DFT results

formula	space group	system	lab value	theory	remark	result
PbSnO3	C2/c	neutral Sn vacancy (site 1 of 2), 40-atom cell	undoped PbSnO3 (Fd-3m): band gap 2.8 eV (powder, UV-vis diffuse reflectance)	HSE06	-	calculated width of the largest electronic gap close to E_F 1.937 eV; calculated energy gap between occupied and unoccupied states 1.937 eV
PdSrF6	R-3m, no. 166	(11-20) facet, slab thickness = 10.9 Å	-	HISS	-	calculated minimum direct energy gap 5.178 eV
Bi2LaO4I	P4/mmm, no. 123	neutral I vacancy defect (VI), supercell of 32 atoms	-	HSE06	-	calculated width of the largest electronic gap close to E_F 1.704 eV; calculated energy gap between occupied and unoccupied states 0.000 eV
LiIrF6	R-3	neutral Li-on-Ir antisite, 32-atom cell, from the pure elements	-	SevenNet-l3i5 (machine-learned potential)	-	E_form 5.03 eV
ordered Mg0.6Zn0.4	Immm, no. 71	(100) facet, slab thickness = 4.4 Å	-	r2SCAN+D3(BJ)	-	surface energy per unit area 1.03 J/m2
Al8Ni2Pt3AgIr2	Amm2, no. 38	-	-	PET-OMat-S (machine-learned potential)	doubtful: it relaxed to a cell whose proportions differ from the given one's by over 8%	heat of formation -0.73 eV/atom
AgMg2BaSi	I4mm, no. 107	-	-	r2SCAN+SOC	-	average DOS within approximately ±0.2 eV of the Fermi level 0.418 states/eV per atom
NiCuPt3Fe4	Cm, no. 8	-	-	PBEsol	-	V/N 12.7 A^3/atom
RbHS	R3m, no. 160	(11-20) facet, slab thickness = 15.5 Å	-	HSE06	-	surface energy per unit area 0.18 J/m2
NbAl3	Pm-3m	-	-	LDA	-	average DOS within approximately ±0.4 eV of the Fermi level 0.557 states/eV per atom
Ir4RuW5	P4/mmm, no. 123	(101) facet, slab thickness = 10.9 Å	-	r2SCAN	-	surface energy per unit area 3.45 J/m2
MgYAl4	Immm	(100) surface, 4.5 Å film	-	r2SCAN+rVV10	-	average DOS within approximately ±0.2 eV of the Fermi level 0.589 states/eV per atom
La2Ni3P4	P-4m2	neutral Ni vacancy (site 2 of 3), 36-atom cell, from the pure elements	-	r2SCAN+rVV10	-	E_form 0.96 eV
Ga4InBAs6	P-4m2, no. 115	Sn atom occupying an In lattice site (SnIn), 1 out of 4	-	r2SCAN	-	substitutional energy 1.17 eV
CsRbCd2Sb2	P4mm	Li substituting for Cd, 1 in 8	-	vdW-DF2	doubtful: it includes the strain energy of another functional's geometry	substitutional energy -0.77 eV
TiTa4C5	R-3m, no. 166	Hf atom occupying a Ta lattice site (HfTa) (site 2 of 2), 1 out of 16	-	N12	-	average DOS within approximately ±0.4 eV of the Fermi level 0.312 states/eV per atom
Co5B2P	Fmmm, no. 69	Fe atom occupying a Co lattice site (FeCo) (4-fold site), 1 out of 20	-	HSE06	-	average DOS within approximately ±0.4 eV of the Fermi level 0.155 states/eV per atom; spin polarization ratio near the Fermi energy 18.62 %; largest on-site spin moment 3.176 μ_B
Ge2Sb2SeTe4	Cm	(010) surface, 5.9 Å film	Ge2Sb2SeTe4 (alloy, R-3m): band gap 0.59 eV (film, FTIR reflectance and ellipsometry)	HSE06	-	calculated band gap E_g 1.23 eV
Cu2O3	Fdd2	(110) surface, 7.5 Å film	-	r2SCAN	-	surface energy per unit area 1.17 J/m2
AgCuAlGaSe2Te2	C2	-	-	HSE06	-	calculated band gap E_g 1.51 eV
Ag2SnSTe2	Cm	-	-	HSE06	doubtful: the k-points may have missed a band edge, or a crossing of bands	calculated width of the largest electronic gap close to E_F 0.562 eV; calculated energy gap between occupied and unoccupied states 0.562 eV
Cu2Nb3	I4/mmm, no. 139	(110) facet, slab thickness = 9.2 Å	-	r2SCAN	-	vacuum work function 4.62 eV
La2MgN2	I4/mmm, no. 139	(110) facet, slab thickness = 10.6 Å	-	PBEsol	-	vacuum work function 2.36 eV
HgCd2Se2Te	Cm, no. 8	(010) facet, slab thickness = 11.0 Å	-	HISS	-	electron affinity 4.18 eV
AlZn3Sc4	R-3m, no. 166	neutral Sc-on-Zn antisite defect (ScZn) (site 1 of 2), 32-atom host supercell, chemical potentials taken from the elemental phases	-	vdW-DF-C09	doubtful: it includes the strain energy of another functional's geometry	E_form 1.74 eV
ZnFeTa4	P4/mcc, no. 124	-	-	PET-OMat-S (machine-learned potential)	-	Voigt–Reuss–Hill shear modulus 61.56 GPa; aggregate Young's modulus Y (VRH) 165.7 GPa; elastic stiffness coefficient c11 264.7 GPa; elastic stiffness coefficient c12 136.8 GPa; elastic stiffness coefficient c13 147.8 GPa; elastic stiffness coefficient c33 221.6 GPa
ZnBa2O3	C2/c, no. 15	Ge atom occupying a Zn lattice site (GeZn), 1 out of 4	-	BEEF-vdW	doubtful: it includes the strain energy of another functional's geometry	substitutional energy 0.79 eV
Zn3Co2La4	P2/m, no. 10	-	-	r2SCAN	-	V/N 23.1 A^3/atom
CoBa2Ge2O7	P-42_1m, no. 113	neutral Co-on-Ge antisite defect (CoGe), supercell of 24 atoms	-	r2SCAN	-	total magnetic moment per cell 11 μ_B; largest on-site spin moment 2.812 μ_B
Bi5SbTe9	P3m1	-	-	HSE06+D3(BJ)	-	calculated width of the largest electronic gap close to E_F 0.771 eV; calculated energy gap between occupied and unoccupied states 0.771 eV
wurtzite-stannite ZnCu2GeS4	-	Te atom occupying a S lattice site (TeS) (site 2 of 3), 1 out of 16	-	HSE06	-	unit cell dimension a 7.510 angstrom; cell parameter along the b axis 6.586 angstrom; c 6.274 angstrom; average distance from the dopant site to its 4 nearest neighbors 2.540 angstrom; lattice volume change on a per-atom basis 2.440 %
ZrCoSi	P4/nmm	(100) surface, 9.3 Å film	-	LDA	-	average DOS within approximately ±0.2 eV of the Fermi level 0.746 states/eV per atom